Computed values

At the r2SCAN+rVV10 level, Cr1 Fe1 S3 (space group Pnma, #62) shows a largest site-resolved magnetic moment of 3.33 μB, a magnetization of 0.00 T and an energy advantage of parallel spin alignment over the best alternative arrangement of -243 meV per magnetic atom.

At the DFT-r2SCAN level, Ga1 Gd1 O12 Rb2 Si4 (space group C2/c, #15) (remark: the magnetic order is undecided) shows a largest site-resolved magnetic moment of 6.85 μB, a magnetization of 0.00 T and an energy advantage of parallel spin alignment over the best alternative arrangement of 0.0 meV per magnetic atom.

According to DFT-r2SCAN, MnNb2O6 (space group P42/mnm) has a largest site-resolved magnetic moment of 4.06 μB, a magnetization of 0.00 T and an energy advantage of parallel spin alignment over the best alternative arrangement of -14 meV per magnetic atom.

At the DFT-r2SCAN level, NbVF6 (space group Fm-3m) shows a largest site-resolved magnetic moment of 2.10 μB and a magnetization of 0.00 T.

According to r2SCAN+U+rVV10, Co2 Li1 O4 (space group P2/m, #10) has a largest site-resolved magnetic moment of 1.01 μB, a magnetization of 0.00 T and an energy advantage of parallel spin alignment over the best alternative arrangement of -19 meV per magnetic atom.

According to DFT-r2SCAN, Ca1 Cu3 Ga2 O12 Ru2 (space group C2/m, #12) has a largest site-resolved magnetic moment of 1.32 μB and a magnetization of 0.17 T.

According to DFT-r2SCAN, Ge1 Ir1 O6 Sr1 (space group P312, #149) (remark: the magnetic order is undecided) has a largest site-resolved magnetic moment of 1.08 μB and a magnetization of 0.00 T.

According to DFT-PBE, LuFe3Co2 (space group P6/mmm) has a largest site-resolved magnetic moment of 2.48 μB, a magnetization of 1.38 T, a magnitude of the spin polarisation of the Fermi-level density of states of 64 % and an energy advantage of parallel spin alignment over the best alternative arrangement of 70 meV per magnetic atom.

According to r2SCAN+rVV10, Cd1 Fe1 S2 (space group I4̄2d, #122) has a largest site-resolved magnetic moment of 3.24 μB and a magnetization of 0.00 T.

According to DFT-r2SCAN, C2 Cu1 Fe1 O6 (space group P1̄, #2) (remark: the magnetic order is undecided) has a largest site-resolved magnetic moment of 3.70 μB, a magnetization of 0.00 T and a magnitude of the spin polarisation of the Fermi-level density of states of 0.0 %.

According to DFT-r2SCAN, Co14 Fe3 Y2 (space group R3̄m, #166) has a largest site-resolved magnetic moment of 2.78 μB, a magnetization of 1.49 T, a magnitude of the spin polarisation of the Fermi-level density of states of 71 % and an energy advantage of parallel spin alignment over the best alternative arrangement of 108 meV per magnetic atom.

At the r2SCAN+U level, La2MnTcO6 (space group P21/c) shows a largest site-resolved magnetic moment of 4.14 μB, a magnetization of 0.18 T and an energy advantage of parallel spin alignment over the best alternative arrangement of -77 meV per magnetic atom.

At the DFT-r2SCAN level, Ni1 Sn1 Sr8 (space group P6̄m2, #187) shows a largest site-resolved magnetic moment of 0.09 μB, a magnetization of 0.00 T, a magnitude of the spin polarisation of the Fermi-level density of states of 1 % and an energy advantage of parallel spin alignment over the best alternative arrangement of -307 meV per magnetic atom.

At the DFT-r2SCAN level, Pd1 Si1 V6 (space group Pm3̄, #200) shows a largest site-resolved magnetic moment of 0.29 μB, a magnetization of 0.27 T, a magnitude of the spin polarisation of the Fermi-level density of states of 34 % and an energy advantage of parallel spin alignment over the best alternative arrangement of 3.6 meV per magnetic atom.

At the DFT-r2SCAN level, Fe2 Li3 Mo1 O6 (space group C2/m, #12) shows a largest site-resolved magnetic moment of 3.74 μB, a magnetization of 0.00 T and an energy advantage of parallel spin alignment over the best alternative arrangement of -2 meV per magnetic atom.

At the r2SCAN+U level, FeF2 (space group C2/m) shows a largest site-resolved magnetic moment of 3.45 μB, a magnetization of 0.43 T and an energy advantage of parallel spin alignment over the best alternative arrangement of -21 meV per magnetic atom. Experiment gives FeF2 (amorphous) a saturation moment per atom of 1.3 μB (film, approximate; saturated at high field, below 21 K, magnetization). Experiment gives FeF2 (rutile, P42/mnm) an ordered moment of 3.93 μB (single crystal, for Fe, high-energy nonresonant magnetic x-ray diffraction).

According to DFT-r2SCAN, F3 Fe1 (space group P6₃22, #182) has a largest site-resolved magnetic moment of 3.99 μB, a magnetization of 0.00 T and an energy advantage of parallel spin alignment over the best alternative arrangement of -166 meV per magnetic atom. In the lab, F3 Fe1 (R-3c) shows a saturation magnetisation of 0.004 T (300 K). In the lab, F3 Fe1 (pyrochlore, Fd-3m) shows an ordered moment of 3.32 μB (for Fe, neutron diffraction).

At the DFT-r2SCAN level, CrN (space group Imm2) shows a largest site-resolved magnetic moment of 2.28 μB, a magnetization of 0.18 T, a magnitude of the spin polarisation of the Fermi-level density of states of 21 % and an energy advantage of parallel spin alignment over the best alternative arrangement of -153 meV per magnetic atom. Experimentally, CrN (phase not stated) has an ordered moment of 2.36 μB (for Cr, 4.2 K, low-temperature distorted phase, neutron diffraction).

According to r2SCAN+rVV10, Cl4 F8 Mn3 Rb4 (space group I4/mmm, #139) (remark: the magnetic order is undecided) has a largest site-resolved magnetic moment of 4.17 μB, a magnetization of 0.08 T and an energy advantage of parallel spin alignment over the best alternative arrangement of -60 meV per magnetic atom.

At the r2SCAN+D4 level, Br1 Cl1 Cu1 (space group Cmc2₁, #36) shows a largest site-resolved magnetic moment of 0.52 μB, a magnetization of 0.00 T and an energy advantage of parallel spin alignment over the best alternative arrangement of -19 meV per magnetic atom.

According to r2SCAN+rVV10, Ni2 Se3 Ta1 (space group P2₁/m, #11) (remark: the magnetic order is undecided) has a largest site-resolved magnetic moment of 0.23 μB, a magnetization of 0.00 T, a magnitude of the spin polarisation of the Fermi-level density of states of 0.0 % and an energy advantage of parallel spin alignment over the best alternative arrangement of -2 meV per magnetic atom.

At the DFT-r2SCAN level, Cu1 F4 Rb1 (space group Cmcm, #63) shows a largest site-resolved magnetic moment of 1.06 μB, a magnetization of 0.00 T and an energy advantage of parallel spin alignment over the best alternative arrangement of -281 meV per magnetic atom.

According to r2SCAN+rVV10, Cr1 Cs1 Cu1 F6 (space group Imma, #74) has a largest site-resolved magnetic moment of 2.36 μB, a magnetization of 0.00 T and an energy advantage of parallel spin alignment over the best alternative arrangement of -14 meV per magnetic atom.

At the DFT-r2SCAN level, NiPd3Zn (space group I4mm) (remark: the magnetic order is undecided) shows a largest site-resolved magnetic moment of 1.07 μB, a magnetization of 0.23 T, a magnitude of the spin polarisation of the Fermi-level density of states of 51 % and an energy advantage of parallel spin alignment over the best alternative arrangement of 0.0 meV per magnetic atom.

At the r2SCAN+rVV10 level, Cl9 Cs3 Fe2 (space group P3̄m1, #164) shows a largest site-resolved magnetic moment of 3.88 μB, a magnetization of 0.00 T and an energy advantage of parallel spin alignment over the best alternative arrangement of -80 meV per magnetic atom. Measurements on Cl9 Cs3 Fe2 (hexagonal, P63/mmc) find an ordered moment of 4.23 μB (for Fe, 1.6 K, powder neutron diffraction).

According to r2SCAN+rVV10, K2CoI4 (space group P21/m) has a largest site-resolved magnetic moment of 2.45 μB, a magnetization of 0.00 T and an energy advantage of parallel spin alignment over the best alternative arrangement of -5 meV per magnetic atom.

At the DFT-PBE level, Co2Si (space group Fm-3m) shows a largest site-resolved magnetic moment of 0.27 μB, a magnetization of 0.17 T, a magnitude of the spin polarisation of the Fermi-level density of states of 50 % and an energy advantage of parallel spin alignment over the best alternative arrangement of 2 meV per magnetic atom.

At the r2SCAN+rVV10 level, Co1 Li2 S2 (space group I4̄m2, #119) shows a largest site-resolved magnetic moment of 2.37 μB, a magnetization of 0.21 T and an energy advantage of parallel spin alignment over the best alternative arrangement of -131 meV per magnetic atom.

According to DFT-r2SCAN, Co4 Mn1 Sc3 (space group Im3̄m, #229) has a largest site-resolved magnetic moment of 3.43 μB, a magnetization of 0.53 T, a magnitude of the spin polarisation of the Fermi-level density of states of 13 % and an energy advantage of parallel spin alignment over the best alternative arrangement of 76.8 meV per magnetic atom.

At the DFT-r2SCAN level, La1 O3 Yb1 (space group Pnma, #62) shows a largest site-resolved magnetic moment of 0.93 μB, a magnetization of 0.16 T and an energy advantage of parallel spin alignment over the best alternative arrangement of 1 meV per magnetic atom. Measurements on La1 O3 Yb1 (Pnma) find an ordered moment of 0.87 μB (for Yb, 1.5 K, neutron powder diffraction).

At the r2SCANh level, O3 V2 (space group Ibca, #73) shows a largest site-resolved magnetic moment of 1.55 μB, a magnetization of 0.45 T and an energy advantage of parallel spin alignment over the best alternative arrangement of -7 meV per magnetic atom. In the lab, O3 V2 (monoclinic) shows an ordered moment of 1.2 μB (for V, low-temperature phase).

At the DFT-r2SCAN level, Ca2 Cl1 O3 V1 (space group P4/nmm, #129) shows a largest site-resolved magnetic moment of 1.36 μB, a magnetization of 0.00 T, a magnitude of the spin polarisation of the Fermi-level density of states of 0.0 % and an energy advantage of parallel spin alignment over the best alternative arrangement of -4 meV per magnetic atom.